trigonal Bi$_{2}$Mg$_{2}$Ca in P$\bar{3}$m1, at 2 GPa by LDA => V/N 27.2 Å³/atom; vs expt.: Bi2Mg2Ca (P-3m1) at ambient pressure: volume 29.57 Å³/atom (173 K, diffraction)
cubic HgTe in F$\bar{4}$3m, at 2 GPa by Stillinger-Weber (force field) => V/N 32.2 Å³/atom; vs expt.: HgTe (F-43m) at ambient pressure: volume 33.85 Å³/atom (diffraction)
MgGeN2 in R3m, +1.2% biaxial strain in the (0001) plane by PBEsol => V/N 12.2 Å³/atom
3R-CaSi$_{2}$ by vdW-DF-C09 => V/N 22.1 Å³/atom; vs expt.: CaSi2 (P-3m1): volume 22.25 Å³/atom (diffraction)
spinel Al$_{2}$HgS$_{4}$ by PET-OMAD-S (machine-learned potential) => V/N 19.3 Å³/atom; vs expt.: Al2HgS4 (I-4): volume 22.07 Å³/atom (diffraction)
trigonal Zr$_{2}$N$_{2}$S in P$\bar{3}$m1, +3% biaxial strain in the (0001) plane by PBEsol => V/N 14.7 Å³/atom; vs expt.: unstrained Zr2N2S (P-3m1): volume 14.43 Å³/atom (diffraction)
PdTe2 in P-3m1 by PBE => V/N 25.1 Å³/atom; vs expt.: volume 23.90 Å³/atom (113 K, diffraction)
tetragonal AlRhRuNb in P4mm by PBE => V/N 14.8 Å³/atom
PdAl in P213 by EAM (force field) => V/N 16.1 Å³/atom
tetragonal W$_{2}$TaMo in P4mm by SevenNet-0 (machine-learned potential) => V/N 16.6 Å³/atom
hexagonal VTaN$_{2}$ in P$\bar{6}$m2 by PBEsol => V/N 9.6 Å³/atom
cubic BaF$_{2}$, -1.2% uniaxial strain along [001] by WC => V/N 19.5 Å³/atom; vs expt.: unstrained BaF2 (Fm-3m): volume 19.86 Å³/atom (diffraction)
BaBi3 in Pm-3m by PET-OMAD-S (machine-learned potential) => V/N 32.4 Å³/atom
hexagonal WC in P-6m2, +2.25% biaxial strain in the (10-10) plane by PBE => V/N 10.9 Å³/atom; vs expt.: unstrained WC (P-6m2): volume 10.32 Å³/atom (diffraction)
ilmenite-type NaNbO3 in R-3 by PET-OMAD-S (machine-learned potential) => V/N 12.9 Å³/atom; vs expt.: volume 12.83 Å³/atom (diffraction)
Heusler ScPd2Al in Fm-3m by LDA => V/N 15.2 Å³/atom
B1 ZrN, at 4 GPa by PBEsol => V/N 11.6 Å³/atom; vs expt.: ZrN (Fm-3m) at ambient pressure: volume 11.99 Å³/atom (diffraction)
tetragonal Ga$_{2}$AlP$_{2}$As in I$\bar{4}$m2 by PBEsol => V/N 21.1 Å³/atom
hexagonal WZrGe$_{2}$ in P$\bar{6}$m2 by PET-OMat-S (machine-learned potential) => V/N 18.8 Å³/atom
B1 CaS by PET-OMat-S (machine-learned potential) => V/N 23.4 Å³/atom; vs expt.: volume 23.03 Å³/atom (diffraction)
hexagonal Cu$_{2}$AgSb in P$\bar{6}$m2 by PBE => V/N 18.4 Å³/atom
rock-salt PbSe, -1.6% biaxial strain in the (001) plane by GFN1-xTB (tight binding) => V/N 25.2 Å³/atom; vs expt.: unstrained PbSe (Fm-3m): volume 28.67 Å³/atom (298 K, diffraction)
zinc-blende GaAs by PBE => V/N 24.0 Å³/atom; vs expt.: volume 22.59 Å³/atom (diffraction)
rhombohedral TiSiC$_{2}$ in R3m, -0.75% biaxial strain in the (0001) plane by PBE => V/N 11.7 Å³/atom